Compound; Space group; Theory; Remark; Result; experimental value
Pt₂FePd₅ intermetallic; I4/mmm; vdW-DF-cx; doubtful: it includes the strain energy of another functional's geometry; formation energy from the elements -0.07 eV atom⁻¹; -
zinc indium aluminum telluride (ZnInAlTe₄); I4̄; r2SCAN; -; formation energy from the elements -0.54 eV atom⁻¹; -
NbCo₂ intermetallic; Immm; AM05; -; average volume per atom 12.4 Å³ per atom; NbCo2 (Fd-3m): volume 12.95 Å³/atom (diffraction)
tin carbide (SnC₇); P4̄3m; AM05+SOC; -; "hole effective mass (harmonic mean over directions) 0.373 mₑ; ΔH_mix from the Fd3̄m end members C and Sn 1332 meV/atom"; -